In the lab, ZnTe (F-43m) shows a volume of 28.22 Å³/atom (diffraction). Within AFQMC, ZnTe (F-43m) is found to have a volume of 28.2 Å³/atom.

K$_2$Li$_2$SSe (P4mm) was studied in r²SCAN+SOC, where its theoretical band gap equals 3.35 eV.

Within PET-OMat-S (machine-learned potential), ScSbNi2O6 (R3) (remark: not the ground state) is found to have a lowest optical-branch frequency at the BZ center (negative for an imaginary mode) of 166.5 cm⁻¹.

Mg4SeTe3 (Cmmm) was studied in HSE06 hybrid DFT, where its theoretical band gap equals 0.93 eV.

Within r2SCAN meta-GGA, Hf$_2$W$_3$ (R$\bar{3}$m) (on the lattice of Ti2W3) is found to have a theoretical band gap of 0.00 eV.

RuSi$_2$Zr$_2$ (Immm) (+0.5% uniaxial strain along [001]) was studied in r2SCAN meta-GGA, where its volume equals 16.8 Å³/atom.

RbAuClF2 (C2/m) was studied in DFT (PBEsol) (remark: doubtful), where its harmonic average of the effective mass of holes over crystal directions equals 2.494 m₀.

GeLa$_2$MgO$_6$ (R$\bar{3}$) was studied in HSE06+BSE (remark: doubtful), where its binding energy E$_b$ of the lowest-energy direct exciton equals 0.732 eV, its energy of the first bright exciton equals 5.543 eV and its refractive index at λ = 589 nm from the Bethe–Salpeter equation equals 2.057.